Simulation summary

Task: estimate the PET-OMat-S (machine-learned potential) result for NbAl₆ (space group C2/m).
Answer: volume 16.8 Å3/atom

Q: What does PET-OMat-S (machine-learned potential) give for Mo₄Ru₂NiAl₉ (space group P4mm)?
A: The volume is 14.8 Å3/atom.

Q: What does BEEF-vdW give for sodium hydrosulfide (NaHS) (space group P4/nmm) (remark: doubtful: it relaxed to a cell whose proportions differ from the given one's by over 8%)?
A: The volume is 22.3 Å3/atom.

Q: What does r2SCAN meta-GGA give for RbCu₄Bi₃ (space group P4/mmm)?
A: The volume is 23.6 Å3/atom.

Q: What does MACE-MPA-0 (machine-learned potential) give for Mo₂Co₄PtGeSi₄ (space group I4mm)?
A: The volume is 12.2 Å3/atom.

Task: estimate the PET-MAD-S 1.6 (machine-learned potential) result for Cu₂HgGeSe₃Te (space group Ama2).
Answer: volume 24.6 Å3/atom

Task: estimate the r2SCAN meta-GGA result for Li₂AgF₃ (space group P3̄m1) (at a pressure of 1.5 GPa).
Answer: volume 9.7 Å3/atom

Q: What does N12 give for InFeRh₄Al₂ (space group P4/mmm) (remark: not the ground state)?
A: The volume is 14.0 Å3/atom.

Q: What does DFT-LDA give for Hf₄Fe₃Co (space group Pmmm) (remark: doubtful)?
A: The volume is 14.4 Å3/atom.

Q: What does DFT-LDA give for Hf₂ZrCo₃ (space group P4/mmm) (remark: doubtful)?
A: The volume is 14.7 Å3/atom.

Q: What does r2SCAN meta-GGA give for Al₇P₂As₃Sb₂ (space group Cm)?
A: The volume is 23.9 Å3/atom.

Task: estimate the MACE-MPA-0 (machine-learned potential) result for InFe5S8 (space group C2/m).
Answer: volume 15.6 Å3/atom

Task: estimate the DFT (PBEsol) result for Ni₅Cu₄Ge₂Sb (space group P3m1) (remark: doubtful: the cells may differ in a second way, such as a distortion that only some of them made, so their differences needn't come from the stated change).
Answer: volume 12.2 Å3/atom

Q: What does DFT (PBEsol) give for NiCu₃O₆ (space group Cmmm) (remark: doubtful)?
A: The volume is 9.7 Å3/atom.

Q: What does HISS give for TlCrF₆ (space group R3̄)?
A: The volume is 14.5 Å3/atom.

Task: estimate the DFT (PBEsol) result for Sr₃Cu₂Zn₂As₄ (space group P3̄m1).
Answer: volume 21.8 Å3/atom

Experiment gives unstrained AlAs (F-43m) a volume of 22.67 Å³/atom (diffraction).
Q: What does GFN1-xTB (tight binding) give for aluminum arsenide (AlAs) (-1% (001) biaxial strain)?
A: The volume is 21.5 Å3/atom.

Q: What does PET-OMat-S (machine-learned potential) give for Mg₂HgZnS₄ (space group Cm)?
A: The volume is 23.2 Å3/atom.

Task: estimate the DFT (PBEsol) result for U2Cu4P5 (space group I4/mmm).
Answer: volume 15.0 Å3/atom

Experimentally, NaMgSb (P4/nmm) has a volume of 27.57 Å³/atom (diffraction).
Task: estimate the DFT (PBEsol) result for NaMgSb (space group P4/nmm).
Answer: volume 27.0 Å3/atom

In the lab, unstrained AuIn2 (Fm-3m) shows a volume of 22.91 Å³/atom (diffraction).
Task: estimate the PET-MAD-S 1.6 (machine-learned potential) result for AuIn2 (space group Pnma) (-2% biaxial strain in the (001) plane).
Answer: volume 22.1 Å3/atom

Experiment gives C36H30N4 (P-1) at ambient pressure a volume of 10.29 Å³/atom (296 K, diffraction).
Q: What does r²SCAN+D3(BJ) give for C36H30N4 (space group P-1) (at 2 GPa)?
A: The volume is 8.4 Å3/atom.

Task: estimate the SevenNet-0 (machine-learned potential) result for Cs₂RbNbOF₅ (space group I4mm) (+1% (100) biaxial strain).
Answer: volume 21.9 Å3/atom

Q: What does DFT (PBEsol) give for Sr₃Fe₃Si₂SbO₁₄ (space group P321) (parallel (FM) spin order)?
A: The volume is 13.4 Å3/atom.